DFT results

[r2SCAN+U] NiF3 in P21/c: formation energy = -1.8 eV per atom
[DFT (PBE)] lanarkite-type lead oxymolybdate, no spin: formation energy = -1.7 eV per atom [experimental value: Pb2MoO5 (C2/m): formation enthalpy = -1274 kJ/mol, or -1.651 eV/atom (298.15 K, solution calorimetry)]
[r2SCAN+rVV10] MnO(OH)·H2O in P2_1: formation energy = -1.4 eV per atom [experimental value: Mn(OH)3 (amorphous): formation enthalpy = -212 kcal/mol (298 K)]
[PBE0] indium trifluoride (InF3) in R-3c: formation energy = -2.7 eV per atom [experimental value: formation enthalpy = -1189 kJ/mol]
[r2SCAN+rVV10] La3Se3Sn in R3c: formation energy = -1.9 eV per atom
[r2SCAN meta-GGA] PTlZn in P2_13: formation energy = -0.1 eV per atom
[r2SCAN meta-GGA] Heusler LiAg2In in Fm-3m: formation energy = -0.2 eV per atom
[r2SCAN+U] FeLi4O5 in I4/m: formation energy = -1.6 eV per atom
[r2SCAN meta-GGA] CuF2H2MnO2 in Cc: formation energy = -1.6 eV per atom
[DFT (PBE)] B2RhTa2 in P4/mbm, no spin: formation energy = -0.7 eV per atom
[r2SCAN+rVV10] Ni5Te6Zr3 in P31m: formation energy = -0.6 eV per atom
[r2SCAN meta-GGA] H6Sr2Zn in Fm-3m: formation energy = -0.4 eV per atom
[r2SCAN meta-GGA] AlIr2Y6 in Immm, no spin: formation energy = -0.6 eV per atom
[r2SCAN0] lanthanum polyphosphate (LaP3O9) in C222_1: formation energy = -2.8 eV per atom
[r2SCAN meta-GGA] Ti4O5 in I4/m: formation energy = -2.9 eV per atom
[r2SCAN meta-GGA] CeCuNTe in P4/nmm: formation energy = -1.1 eV per atom
[r2SCAN+D4] Br6Ir4Se3 in P1: formation energy = -0.3 eV per atom
[DFT (PBE)] Cu2Sc2Si3Ti in Cmcm: formation energy = -0.6 eV per atom
[r2SCAN+rVV10] BCu2GdSe4 in P3_121: formation energy = -0.7 eV per atom
[r2SCAN+U] MnO8SnSr4 in P4/mmm: formation energy = -2.7 eV per atom
[r2SCAN+rVV10] BiCs2SbSe4 in P2_1: formation energy = -0.9 eV per atom
[r2SCAN meta-GGA] B2Li2O5Zn in Cm: formation energy = -2.3 eV per atom
[r2SCAN meta-GGA] Lu2Ni3Si5 in Ibam: formation energy = -0.8 eV per atom
[r2SCAN meta-GGA] double perovskite AlH6LiNa2: formation energy = -0.3 eV per atom